Simulation summary

crystal	space group	measured	theory	remark	magnetic moment [μB/atom]
GdKI4	#2	-	r2SCAN	the magnetic order is undecided	1.2
Ga4ZnCu11	#35	-	r2SCAN	-	0.0
NaTa12Nb4W5Se2	P4/mmm	-	r2SCAN	-	0.0
MoW2Sc	#129	-	PBEsol	-	0.0
ZrTe	R-3m	-	r2SCAN	the magnetic order is undecided	0.1
Sc2MnAl3	P63/mmc	-	r2SCAN	-	0.6
LaBa4SbSe4	#87	-	r²SCAN+rVV10	-	0.0
SnHf2ScRb4SbO12	#156	-	PBEsol	-	0.0
WTi7AgLu15O40	#1	-	r²SCANh	-	0.0
Ru3Zn	P-3m1	-	r2SCAN	-	0.0
AgBiS	Pnma	-	r2SCAN	-	0.0
CuAs2O4	P42/mbc	saturation moment per atom = 0.15 μB (tetragonal trippkeite (schafarzikite type), 1.85 K, SQUID magnetization)	r²SCAN+U	the magnetic order is undecided	0.1